First-principles data

When the (11-20) surface of SiGe [P3m1] (6.0 Å film, hydrogen-capped) is calculated with PBE, the z_max − z_min of the non-H nuclei in the slab is 4.025 Å and the smallest separation between two non-hydrogen atoms is 2.365 Å.
We ran PET-OMAD-S (machine-learned potential) on MoSi2-type Ti2Pd [I4/mmm] and found that its atomic volume is 15.5 Å³ per atom. As measured, it has a volume of 16.00 Å³/atom (diffraction).
When the (11-20) surface of wurtzite InN [P63mc] (3.5 Å film) is calculated with LDA, the ionization potential (IP) is 5.76 eV.
When rock-salt ZrC (110) [Fm-3m] (11.6 Å film) is calculated with PBEsol, the surface energy γ is 3.53 J/m^2. As measured, ZrC (Fm-3m) has a mean surface energy of 0.9 J/m².